First-principles data

## rhombohedral Pd3H2 in R-3c, #167
r2SCAN results
total magnetic moment per atom: 0.00 μ_B/atom

## Fe3Co in P4/mmm
r2SCAN results
total magnetic moment per atom: 2.44 μ_B/atom
measured: Fe0.75Co0.25 (alloy, Im-3m): saturation moment per atom = 2.45 μB (magnetization)